At the DD-RSH-CAM level, Fe substituting for Zn (site 5 of 5) in CdZn5S2Se4 (P1) (1 in 10) shows a calculated maximum bandgap in the neighbourhood of the Fermi energy of 2.765 eV, a calculated HOMO-LUMO gap of 2.765 eV, a total spin moment per cell of 4 Bohr magnetons and a maximum site-projected spin moment of 3.722 Bohr magnetons.
At the HSE level, Sn substituting for Al in Al2B5N7 (C2) (1 in 6) shows a calculated maximum bandgap in the neighbourhood of the Fermi energy of 4.699 eV and a calculated HOMO-LUMO gap of 0.000 eV.
According to rVV10+U, cubic monocalcium silicate perovskite (Pm-3m, no. 221) has a calculated maximum bandgap in the neighbourhood of the Fermi energy of 3.393 eV and a calculated HOMO-LUMO gap of 3.393 eV.
At the LDA level, a Cl substitutional on S (site 2 of 3) in orthorhombic Ag2BiInS4 (Pmn2_1, no. 31) (Cl doping level: 12.5%) shows a calculated maximum bandgap in the neighbourhood of the Fermi energy of 0.683 eV and a calculated HOMO-LUMO gap of 0.000 eV.
In experiments on MnSe (NaCl type, Fm-3m), the band gap is 2.5 eV. At the HSE level, MnSe (I-4m2) shows a calculated maximum bandgap in the neighbourhood of the Fermi energy of 3.222 eV, a calculated HOMO-LUMO gap of 3.222 eV and a maximum site-projected spin moment of 4.491 Bohr magnetons.
Measurements on Ag3PS4 (Pmn21) find an optical gap of 2.43 eV (at room temperature, by diffuse reflectance). At the HSE12 level, orthorhombic Ag3PS4 (silver orthothiophosphate) (Pmn2_1, no. 31) shows a calculated maximum bandgap in the neighbourhood of the Fermi energy of 2.595 eV and a calculated HOMO-LUMO gap of 2.595 eV.
According to r²SCAN, KYRuH6 (F-43m) has a calculated maximum bandgap in the neighbourhood of the Fermi energy of 2.615 eV and a calculated HOMO-LUMO gap of 2.615 eV.
According to HSE, a Sb substitutional on As in monoclinic Zn2Si2P3As (C2, no. 5) (substituted fraction x = 1/4) has a calculated maximum bandgap in the neighbourhood of the Fermi energy of 1.820 eV and a calculated HOMO-LUMO gap of 1.820 eV.